Computed values

Crystal, Symmetry, System, experiment, Theory, Atomic volume [A^3/atom]
Cu2IrO5, "C2/c, no. 15", -, -, r2SCAN, 10
Sc2Th3N6, "C2/m, no. 12", -, -, r2SCAN, 16
GeNb3S6, "P6_3/mcm, no. 193", -, volume 19.47 Å³/atom (diffraction), r2SCAN+rVV10, 19
Cs3Bi, "Pm-3m, no. 221", -, -, HSE06, 115
AgScTe2, "P3m1, no. 156", -, -, r2SCAN+rVV10, 29
VO2F, "Cmcm, no. 63", -, -, r2SCAN+rVV10, 12
CuInO3, Cmcm, no spin, -, r2SCAN, 11
Y4RhSn4, "C2/m, no. 12", -, -, r2SCAN, 26
Ba3Sc2O5F2, "I4mm, no. 107", -, -, HSE06, 16
Rb4Bi2Si2O7(CO3)2, "R-3, no. 148", -, -, r2SCAN+rVV10, 16
NaWO3, "R-3c, no. 167", -, NaWO3 (Pm-3m): volume 11.41 Å³/atom (diffraction), r2SCAN, 12
ReIr3Al5, "Cmmm, no. 65", -, -, r2SCAN, 14
Ga4Sn3O12, "C2/m, no. 12", -, -, HSE06, 12
TaCo2Zn, "Fm-3m, no. 225", -, -, r2SCAN, 13
TiO2, C2/m, -, "TiO2 (P42/mnm): volume 10.39 Å³/atom (300 K, diffraction)", r2SCAN, 13
Ni7Si2, P-31m, -, -, r2SCAN, 10
Na2SO4, "Fddd, no. 70", -, Na2SO4 (Cmcm): volume 12.57 Å³/atom (diffraction), r2SCAN+rVV10, 12
Sr23MoSi7PO8, "Pm, no. 6", -, -, r2SCAN+rVV10, 25
SrNd2Al2O7, "I4/mmm, no. 139", -, -, HSE06, 12
CaPb2S3, "Immm, no. 71", -, -, r2SCAN+rVV10, 25
Cu2Si7O15, "P2_1, no. 4", -, -, HSEsol, 13
CuTaO3, "R-3c, no. 167", -, -, HSE06, 11
RbIrSe2, R-3m, -, -, r2SCAN+rVV10, 24
Mg2TiB4, "R-3m, no. 166", -, -, r2SCAN, 11